DFT results

PBEsol gives manganese cobalt boride (MnCoB$_2$) [Pmn2$_1$, #31] a mean linear thermal expansion coefficient at 300 K (full QHA, PBEsol) of 6.7 ppm/K and a fraction of the positive expansion contribution compensated by NTE modes (mode Grüneisen parameter γ$_i$ < 0) at 300 K, calculated with PBEsol of 0.00 %.
PBEsol predicts that LiTb4Ga6Al6 [Im-3m] has a mean linear thermal expansion coefficient at 300 K (full QHA, PBEsol) of 16.5 ppm/K and a fraction of the positive expansion contribution compensated by NTE modes (mode Grüneisen parameter γ$_i$ < 0) at 300 K, calculated with PBEsol of 0.00 %.
PBEsol gives NbBO4 [I41/amd] a mean linear thermal expansion coefficient at 300 K (full QHA, PBEsol) of 3.4 ppm/K, a fraction of the positive expansion contribution compensated by NTE modes (mode Grüneisen parameter γ$_i$ < 0) at 300 K, calculated with PBEsol of 4 %, a PBEsol minimum directional coefficient of linear thermal expansion α$_{min}$ at 300 K of 3.0 ppm/K and a PBEsol maximum directional coefficient of thermal expansion α$_{max}$ at 300 K of 3.5 ppm/K.
PBEsol predicts that 9R-Si has a mean linear thermal expansion coefficient at 300 K (full QHA, PBEsol) of 2.4 ppm/K, a fraction of the positive expansion contribution compensated by NTE modes (mode Grüneisen parameter γ$_i$ < 0) at 300 K, calculated with PBEsol of 43 %, a PBEsol minimum directional coefficient of linear thermal expansion α$_{min}$ at 300 K of 2.3 ppm/K and a PBEsol maximum directional coefficient of thermal expansion α$_{max}$ at 300 K of 2.5 ppm/K. Measurements on Si (Fd-3m) find a linear thermal expansion coefficient of 2.6 10⁻⁶/K (300 K).
PBEsol predicts that Lu3Au3Sb4 [I-43d] has a mean linear thermal expansion coefficient at 300 K (full QHA, PBEsol) of 14.4 ppm/K and a fraction of the positive expansion contribution compensated by NTE modes (mode Grüneisen parameter γ$_i$ < 0) at 300 K, calculated with PBEsol of 0.00 %.